Experiment gives unstrained InTe (Fm-3m) a volume of 29.22 Å³/atom (diffraction). With LDA, we obtain for InTe [I4/mcm] (+2% biaxial strain parallel to (001)) a cell volume per atom of 30.5 Å3/atom.
Calculations on a 2D sheet of CdI2 with PBEsol (remark: without LO-TO splitting) yield a highest phonon wavenumber at q = 0 (without LO–TO splitting) of 147 cm^-1.
Calculations on NbO6Sn2Ti [I4mm] with SevenNet-0 (machine-learned potential) (remark: doubtful: it relaxed to a cell whose proportions differ from the given one's by over 8%) yield a Hill shear modulus of 27.63 GPa, a Young's modulus E in the Hill approximation of 69.74 GPa, a C11 of 156.6 GPa, a C12 of 43.99 GPa, a C13 of 40.59 GPa and a C33 of 32.67 GPa.
Calculations on ordered WGe0.5Si1.5 [Pm] ([001] axis strained uniaxially by -1.5%) with r2SCAN yield a cell parameter a of 4.574 Å, a lattice parameter b of 4.595 Å, a c of 7.815 Å, a crystallographic density D_x of 10.61 g/cm3, an average nearest-neighbor distance of 2.572 Å and a shortest Si–X distance (X in the first shell) of 2.542 Å.
Calculations on Pb3Ti2SnO9 [Pm] (+1.5% biaxial strain in the (001) plane) with LAK yield a m_h* (harmonic average over directions) of 0.696 m_e, a strain energy E_s of 3.774 meV/atom and an average of the two in-plane principal stresses (tension taken as positive) of 3.083 GPa.
With HSEsol, we obtain for cubic perovskite O3PbTi a calculated direct band gap of 2.722 eV.
Calculations on Zn2SnO4 [Pbam] with r2SCAN yield a calculated band gap of 1.65 eV.
With HSE06, we obtain for AgCuO [Cmme] ([001] axis strained uniaxially by -1%) (remark: doubtful: the step to a band edge, which was taken from another method's bands, may not hold here) a calculated direct band gap of 1.617 eV.
With PET-OMat-S (machine-learned potential), we obtain for LaLuO3 [P3m1] ([11-20] axis strained uniaxially by -0.75%) a minimum optical phonon frequency ω_min at the Γ point (imaginary modes negative) of 92.75 cm^-1.
Calculations on Al3GaN6Sc2 [Cm] with PBE0 yield a calculated band gap of 4.97 eV.
With SevenNet-0 (machine-learned potential), we obtain for vacancy-ordered double perovskite Cl6Rb2Zr [Fm-3m] a polycrystalline longitudinal sound velocity of 2.140 km s⁻¹, a v_t (polycrystal) of 1.072 km s⁻¹ and a Debye temperature Θ_D from the average sound velocity of 113.2 K.
Calculations on GeIr3PdSi3 [Pm] (at the lattice parameters of PdNi3GeSi3) with r2SCAN yield an average DOS within approximately ±0.2 eV of the Fermi level of 0.269 states/eV per atom.
With PET-MAD-S 1.6 (machine-learned potential), we obtain for TaNbW2As8 [Cm] (-2% biaxial strain in the (100) plane) a cell volume per atom of 17.2 Å3/atom.
Calculations on ZnSiO3 [C2/m] (-2.25% uniaxial strain along [010], other dimensions held) with PBEsol (remark: doubtful) yield a m_h* (harmonic average over directions) of 1.221 m_e.
Experimentally, CdO3Sn (R-3) has a band gap of 3.07 eV (ilmenite). With optB88-vdW, we obtain for rhombohedral CdO3Sn a calculated band gap of 1.19 eV.
With PET-OMAD-S (machine-learned potential), we obtain for Mo2O12ReTe [I4mm] (remark: without LO-TO splitting) a highest phonon wavenumber at q = 0 (without LO–TO splitting) of 977 cm^-1.
Calculations on O6Si2Ti [C222] (pressure: 6 GPa) with PBE yield a cell volume per atom of 15.3 Å3/atom.
With r2SCAN, we obtain for ordered Cd0.75Hg0.25S [P3m1] a calculated direct band gap of 0.939 eV.
Calculations on AsGa4PSb2 [R3m] with PET-OMAD-S (machine-learned potential) yield a cell volume per atom of 24.8 Å3/atom.
Measurements on GeRu (P213) find a band gap of 0.15 eV (B20 cubic, ceramic, electrical resistivity). Calculations on B20 GeRu [P213] with optB88-vdW (remark: doubtful: the gap is so narrow that the bands may be crossed or inverted) yield a calculated direct band gap of 0.248 eV.
Calculations on HfO5W [Pmm2] (+1% biaxial strain parallel to (001)) with MACE-MPA-0 (machine-learned potential) yield a cell volume per atom of 15.0 Å3/atom.
As measured, unstrained Ge2N2O (Cmc21) has a volume of 13.68 Å³/atom (diffraction). With PBE, we obtain for Ge2N2O [Cmc21] (-1% biaxial strain parallel to (100)) a cell volume per atom of 14.0 Å3/atom.
With PET-OMat-S (machine-learned potential), we obtain for Cd2HgMgTe4 [Pm] a Hill shear modulus of 12.47 GPa and a Young's modulus E in the Hill approximation of 33.37 GPa.
Calculations on H2NaO2Rb [Pm] (+3% biaxial strain parallel to (001)) with PBE yield a calculated direct band gap of 2.494 eV.
In the lab, Bi2O2Se (I4/mmm) at ambient pressure shows a hole mass of 0.3 m_e (single crystal, transverse, ARPES). Calculations on Bi2O2Se [I4/mmm] (pressure: 3 GPa) with PBE yield a m_h* (harmonic average over directions) of 0.490 m_e.
With PBEsol, we obtain for C5GeSi4Sn2 [Cm] (shear strain of +4.5% between the [010] and [100] directions) an average DOS within approximately ±0.4 eV of the Fermi level of 0.121 states/eV per atom, a strain energy E_s of 7.171 meV/atom and a shear component of the stress tensor of 3.792 GPa.
Calculations on ordered CdTe0.5Se0.5 [Cm] ([010] axis strained uniaxially by +1.5%) with PBE yield a calculated band gap of 0.42 eV.
With PBE, we obtain for Co2HfSi2 [I4/mmm] (at 4 GPa) an average DOS within approximately ±0.2 eV of the Fermi level of 0.503 states/eV per atom.
Calculations on Hg2ZnTe3 [Imm2] with PBE yield a longest Te–neighbour distance in the first coordination sphere of 2.880 Å.
Calculations on Ba2ZrSnO6 [P4/mmm] (P4/mmm order with 67% unlike pairs) with PBEsol yield a ΔE vs. Fm-3m order of 8.004 meV/atom.
Calculations on AuBSe2 [P3m1] with r2SCAN yield a formation energy per atom of 0.22 eV/atom.
Calculations on Co2FeTl [Fm-3m] with LDA yield a magnetization M of 1.28 Bohr magnetons per atom.